Calculated properties

Experiment gives CuGaTe2 (I-42d) a = 6.016, c = 11.927 Å (chalcopyrite) and a density of 5.99 g/cm³ (chalcopyrite). When chalcopyrite CuGaTe2 in I-42d is calculated with DFT (r2SCAN), the lattice parameter a is 6.032 angstrom, the lattice constant c is 12.02 angstrom, the density is 5.900 g/cc, the average nearest-neighbor distance ⟨dNN⟩ is 2.590 angstrom and the shortest interatomic distance d_min is 2.570 angstrom.
When W₄MoN₅ in Amm2 is calculated with DFT (r2SCAN), the lattice parameter a is 2.881 angstrom, the unit-cell edge length b is 2.852 angstrom and the lattice constant c is 24.74 angstrom.
When the point defect Ga_Ge in kesterite Ag₂ZnGeS₄ in I4̄ (1 of 4 replaced) is calculated with DFT (PBEsol), the lattice parameter a is 5.637 angstrom, the lattice constant c is 10.49 angstrom, the average distance from the dopant site to its 4 nearest neighbors is 2.272 angstrom and the volume change per atom is -0.097 %.
We ran DFT (PBEsol) on Cl substituting for O (next to 3 Sc) in InScCdO4 in R3m (1 in 16) and found that its lattice parameter a is 3.556 angstrom, its lattice constant c is 27.28 angstrom, its average distance from the dopant site to its 3 nearest neighbors is 2.339 angstrom and its volume change per atom is 4.427 %.
When the point defect Sn_In in In₂AlGaAs₃Sb in Pmm2 (1 of 8 replaced) is calculated with DFT (PBEsol), the lattice parameter a is 4.256 angstrom, the unit-cell edge length b is 8.462 angstrom, the lattice constant c is 6.016 angstrom, the average distance from the dopant site to its 4 nearest neighbors is 2.704 angstrom and the volume change per atom is 1.003 %.
When the point defect Te_P in Al₄PAs₃ in Amm2 (1 of 8 replaced) is calculated with DFT (PBEsol), the lattice parameter a is 3.991 angstrom, the unit-cell edge length b is 7.980 angstrom, the lattice constant c is 11.26 angstrom, the average distance from the dopant site to its 4 nearest neighbors is 2.694 angstrom and the volume change per atom is 0.857 %.
When InAlCTe in R3m is calculated with DFT (PBEsol), the lattice parameter a is 3.579 angstrom, the lattice constant c is 21.80 angstrom, the density is 5.795 g/cc, the average nearest-neighbor distance ⟨dNN⟩ is 2.296 angstrom and the shortest interatomic distance d_min is 2.079 angstrom.
When the point defect S_As (site 4 of 5) in Al₇P₂As₅ in R3m (1 of 15 replaced) is calculated with DFT (r2SCAN), the lattice parameter a is 3.966 angstrom, the lattice constant c is 67.98 angstrom, the average distance from the dopant site to its 4 nearest neighbors is 2.446 angstrom and the volume change per atom is -0.700 %.
When Cd substituting for In in φ-AgIn2 in I4/mcm (25% Cd) is calculated with DFT (r2SCAN), the lattice parameter a is 6.918 angstrom, the lattice constant c is 5.556 angstrom, the average distance from the dopant site to its 15 nearest neighbors is 3.358 angstrom and the volume change per atom is -1.560 %.
When InGaAlN₃ in P3m1 is calculated with DFT (PBEsol), the lattice parameter a is 3.259 angstrom, the lattice constant c is 8.082 angstrom, the density is 5.665 g/cc, the average nearest-neighbor distance ⟨dNN⟩ is 1.949 angstrom and the shortest interatomic distance d_min is 1.861 angstrom.
Measurements on Na14Mn2O9 (P-3) find a = 6.669, c = 9.353 Å (diffraction). When Na₁₄Mn₂O₉ in P3̄ is calculated with DFT (r2SCAN), the lattice parameter a is 6.607 angstrom and the lattice constant c is 9.267 angstrom.
We ran DFT (PBE) on Ga3AlSb4 in Cm and found that its lattice parameter a is 14.57 angstrom, its unit-cell edge length b is 4.402 angstrom, its lattice constant c is 7.610 angstrom, its density is 4.996 g/cc, its average nearest-neighbor distance ⟨dNN⟩ is 2.691 angstrom and its lattice parameter β (conventional cell) is 100.1 deg.
We ran r2SCAN+D3(BJ) on the point defect P_S in Mo₂SSe₃ in P3m1 (1 of 4 replaced) and found that its lattice parameter a is 3.283 angstrom, its lattice constant c is 12.63 angstrom, its average distance from the dopant site to its 3 nearest neighbors is 2.407 angstrom and its volume change per atom is -0.757 %.
When PtNiSi₂ in Pmn2₁ is calculated with DFT (PBE), the lattice parameter a is 3.498 angstrom, the unit-cell edge length b is 5.422 angstrom, the lattice constant c is 5.856 angstrom, the density is 9.268 g/cc, the average nearest-neighbor distance ⟨dNN⟩ is 2.367 angstrom and the shortest interatomic distance d_min is 2.364 angstrom.
We ran DFT (r2SCAN) on the point defect Al_Zn (site 5 of 5) in Mg₂Zn₅O₇ in R3m (1 of 15 replaced) and found that its lattice parameter a is 3.225 angstrom, its lattice constant c is 55.08 angstrom, its average distance from the dopant site to its 4 nearest neighbors is 1.800 angstrom and its volume change per atom is 0.029 %.
When Sr₂MgReO₆ in Fm3̄m is calculated with DFT (PBE), the lattice parameter a is 7.957 angstrom.